Computed values

* K2PNO6 (space group Pm): HSE06@PBE theoretical bandgap energy 5.10 eV
* AlBNAs (space group Pmm2), under 8 GPa: WC theoretical bandgap energy 0.00 eV
* CsLuC$_{2}$O$_{6}$ (space group C2/c): r2SCAN+D4 theoretical bandgap energy 5.01 eV
* Pb4Te3S (space group Cmmm), on the lattice of In4Te3S: DFT-PBE theoretical bandgap energy 0.00 eV
* In$_{3}$GaN$_{4}$ (space group P3m1), (0001) plane strained biaxially by +1.5%: DFT (r2SCAN) theoretical bandgap energy 0.27 eV
* Mn$_{6}$ZnGeC$_{2}$ (space group P4/mmm), +6.75% [100]/[001] shear strain: DFT-PBE theoretical bandgap energy 0.00 eV
* Zn$_{5}$Ga (space group R32): DFT-PBE theoretical bandgap energy 0.00 eV
* ZnSnS3 (space group R3c): PBE+D3 theoretical bandgap energy 0.45 eV
* WSSe (space group P-6m2): GW (G0W0@PBE) (remark: doubtful) theoretical bandgap energy 1.33 eV; vs experimental value: WSSe (P3m1): optical gap 1.84 eV (film, 1 layer, photoluminescence band centre)
* Ga$_{4}$Sb$_{3}$P (space group P-43m): PW91 theoretical bandgap energy 0.00 eV
* beta-germanium nitride (space group P6$_{3}$/m): DFT-PBEsol theoretical bandgap energy 1.84 eV
* Ge$_{2}$Bi$_{2}$Se$_{5}$ (space group Cm): DFT (LDA) theoretical bandgap energy 0.29 eV
* TaNbP$_{2}$ (space group Imm2), (001) plane strained biaxially by +1.5%: DFT (r2SCAN) theoretical bandgap energy 0.00 eV
* ZrGe$_{3}$O$_{8}$ (space group C222), (100) plane strained biaxially by -3%: DFT-PBEsol theoretical bandgap energy 2.71 eV
* Ge$_{2}$ZrTiO$_{6}$ (space group I4mm): SCAN theoretical bandgap energy 1.86 eV
* bismuth ferrite (space group R3m): DFT (r2SCAN) theoretical bandgap energy 1.70 eV
* HfTi$_{2}$SiO$_{8}$ (space group Pm), uniaxially strained by +3% along [010]: DFT-PBEsol theoretical bandgap energy 1.77 eV
* ZrTiPd$_{2}$Sn$_{2}$ (space group P-4m2), under 2 GPa: GW (G0W0@PBE) theoretical bandgap energy 0.60 eV
* Cr$_{2}$SeTe (space group P-3m1): PW91 theoretical bandgap energy 0.00 eV
* Ga$_{2}$TeSe (space group P-3m1), uniaxially strained by -3.6% along [0001]: r2SCAN+D4 theoretical bandgap energy 0.67 eV; vs experimental value: GaTe0.5Se0.5 (alloy, monoclinic, C2/m): band gap 1.8 eV (nanostructure, photoluminescence)
* SnSi3O8 (space group C2/m): DFT-PBE theoretical bandgap energy 3.05 eV
* InGaP2 (space group R3m), +2% biaxial strain in the (0001) plane, other dimensions held: DFT-PBE theoretical bandgap energy 0.43 eV; vs experimental value: unstrained Ga0.5In0.5P (alloy, F-43m): band gap 1.98 eV
* K$_{2}$PbAs$_{2}$ (space group Ibam): HSE06@PBE theoretical bandgap energy 1.00 eV
* LuGe$_{2}$ (space group Cmmm), (100) plane strained biaxially by -1%: optB86b-vdW theoretical bandgap energy 0.00 eV; vs experimental value: unstrained LuGe2 (ZrSi2 type, Cmcm): band gap 0 eV (a metal, no gap)
* Pb$_{2}$SnZr$_{3}$O$_{9}$ (space group P-3m1): PBE+U theoretical bandgap energy 2.25 eV
* Zr$_{2}$GeSiO$_{8}$ (space group Cmm2): DFT-PBE theoretical bandgap energy 2.41 eV
* ZrSn$_{2}$S$_{6}$ (space group C2/m), (001) plane strained biaxially by -0.75%: DFT (LDA) theoretical bandgap energy 0.57 eV
* CdHgSSe (space group Pmm2), (001) plane strained biaxially by +3.6%: hybrid DFT (HSE06) theoretical bandgap energy 0.73 eV
* GdSeS (space group P4/nmm), +3.38% shear strain between [100] and [001]: DFT-PBE theoretical bandgap energy 0.00 eV
* SnZrSi$_{2}$O$_{8}$ (space group I-4m2): hybrid DFT (HSE06) theoretical bandgap energy 4.67 eV
* BiSb3Se3Te3 (space group R3m), -2.25% biaxial strain in the (001) plane: DFT (LDA) theoretical bandgap energy 0.15 eV
* CaPbSn$_{2}$Se$_{6}$ (space group P4/mmm): LAK theoretical bandgap energy 0.00 eV